Calculated properties

## tetragonal ordered CdS0.5Se0.5 (space group P-4m2), +1.5% biaxial strain in the (110) plane
mBJ results
theoretical bandgap: 2.01 eV

## orthorhombic MnFePtPd5 (space group Pmmm)
MACE-MPA-0 (machine-learned potential) results
frequency of the lowest Γ-point optical mode (negative values denote imaginary frequencies): 66.95 1/cm

## orthorhombic MoAg (space group Cmmm), -2% biaxial strain in the (100) plane
DFT-PBE results
remark: doubtful
unit-cell edge length a: 3.589 Å
b lattice parameter: 3.958 Å
lattice parameter c: 4.605 Å
maximum first-shell bond length around silver: 3.036 Å
lattice strain Δd/d0 of the (100) planes: 3.568 %

## rhombohedral RuIr3O8 (space group R-3), +2% biaxial strain in the (11-20) plane
MACE-MPA-0 (machine-learned potential) results
E(ε) − E(0): 10.97 meV atom⁻¹
average of the two in-plane principal stresses (tension taken as positive): 8.443 GPa

## orthorhombic Nb2Ti6Si7Ge (space group Pmmm), +1.5% shear strain between [100] and [010]
DFT-r2SCAN results
average DOS within approximately ±0.4 eV of the Fermi level: 0.550 states/eV per atom
E(ε) − E(0): 0.725 meV atom⁻¹
τ: 1.046 GPa

## monoclinic GaBAl4N6 (space group Cm)
HSE06@PBE results
theoretical minimum direct energy gap: 5.282 eV

## HfGeO4 (space group I41/a), -0.5% uniaxial strain along [100]
RPBE results
remark: doubtful
CBM effective mass: 0.72 m0

## orthorhombic LiNi3Cu3Sn (space group Amm2), -1.6% biaxial strain in the (100) plane
SevenNet-0 (machine-learned potential) results
E(ε) − E(0): 4.420 meV atom⁻¹
average of the two in-plane principal stresses (tension taken as positive): -3.757 GPa

## orthorhombic Ba2TiSnO6 (space group Pmm2), +2.4% biaxial strain in the (100) plane, other dimensions held
DFT-PBE results
⟨dNN⟩: 2.174 Å
d_min(Ba–first shell): 2.887 Å
maximum first-shell bond length around barium: 3.074 Å

## germanium-III
DFT (LDA) results
Hill shear modulus: 52.94 GPa
aggregate Young's modulus Y (VRH): 125.0 GPa
elastic constant C11: 166.8 GPa
elastic constant C12: 22.69 GPa
elastic constant C13: 31.87 GPa
measured: Ge (Fd-3m): shear modulus = 54.8 GPa, Young's modulus = 132 GPa

## trigonal ordered CdSe0.5Te0.5 (space group P3m1), at 8 GPa
DFT (LDA) results
unit-cell edge length a: 4.216 Å
lattice parameter c: 6.959 Å
mass density: 6.687 g/cm^3
⟨dNN⟩: 2.553 Å
d_min(Te–first shell): 2.651 Å
maximum first-shell bond length around tellurium: 2.674 Å

## 1T-NbSe2 (space group P-3m1)
optB88-vdW results
volume: 22.5 Å^3/atom
measured: NbSe2 (P-6m2): volume = 21.56 Å³/atom (diffraction)

## K2CO3 (space group P63/mmc), -3% uniaxial strain along [0001]
DFT-PBE results
low-frequency dielectric constant: 9.8
measured: unstrained K2CO3 (P21/c): static permittivity = 5 (at 166 kHz)

## trigonal VSnS4 (space group P3m1), -1.5% biaxial strain in the (0001) plane
PBE+D3(BJ) results
largest on-site spin moment: 1.057 μ_B
E(ε) − E(0): 5.038 meV atom⁻¹
average of the two in-plane principal stresses (tension taken as positive): -2.639 GPa

## WTiTe4, freestanding sheet
DFT (LDA) results
remark: doubtful: it includes the strain energy of another functional's geometry
E_form: -0.19 eV atom⁻¹

## orthorhombic ordered Sn0.25Si0.75 (space group Fmm2)
SevenNet-l3i5 (machine-learned potential) results
frequency of the lowest Γ-point optical mode (negative values denote imaginary frequencies): 134.7 1/cm

## orthorhombic HfWO4 (space group Pmn2_1), +2.4% biaxial strain in the (001) plane
DFT-r2SCAN results
average DOS within approximately ±0.4 eV of the Fermi level: 0.415 states/eV per atom

## GaAlPSb (space group R3m)
PET-OMat-S (machine-learned potential) results
B0: 58 GPa

## trigonal ZrNb5CN5 (space group P3m1), +2% uniaxial strain along [11-20]
PET-OMat-S (machine-learned potential) results
E(ε) − E(0): 5.374 meV atom⁻¹
σ_uniaxial (tensile > 0): 7.800 GPa

## h-boron nitride (space group P6_3/mmc), +1% biaxial strain in the (0001) plane, other dimensions held
TPSS results
remark: doubtful
reciprocal of the direction-averaged inverse hole effective mass: 0.953 m0

## CdTi2SnO6 (space group R3)
SevenNet-0 (machine-learned potential) results
E_form: -2.29 eV atom⁻¹

## trigonal Ba5Fe2V3O14 (space group P-3m1)
PBE+U results
unit-cell edge length a: 5.861 Å
lattice parameter c: 11.97 Å

## hexagonal ordered W0.5Mo0.5O2 (space group P-6m2), -1% biaxial strain in the (0001) plane
PBE+D3(BJ) results
E(ε) − E(0): 5.112 meV atom⁻¹
average of the two in-plane principal stresses (tension taken as positive): -7.042 GPa

## orthorhombic HfTiN (space group Cmmm), +1.5% biaxial strain in the (001) plane
PET-MAD-S 1.6 (machine-learned potential) results
volume: 14.1 Å^3/atom